Computed values

With r2SCAN+rVV10, we obtain for the Y-Sn compound Y5Sn3 [P6_3/mcm] (nonmagnetic calculation) an atomic volume of 28.4 Å³/atom. In the lab, Y5Sn3 (P63/mcm) shows a volume of 28.03 Å³/atom (diffraction).